- CoPt3 (R-3m): mBEEF net magnetic moment μ 0.65 μB per atom [observed: Co0.25Pt0.75 (Pm-3m): saturation moment per atom = 0.7 μB]
- VAu5 (P2/m): HSE net magnetic moment μ 0.48 μB per atom
- potassium tetrachloridoferrate(III) (P2_1/c): GGA-PBEsol net magnetic moment μ 0.83 μB per atom
- Cs2IrOCl5 (Cmcm): r²SCAN net magnetic moment μ 0.22 μB per atom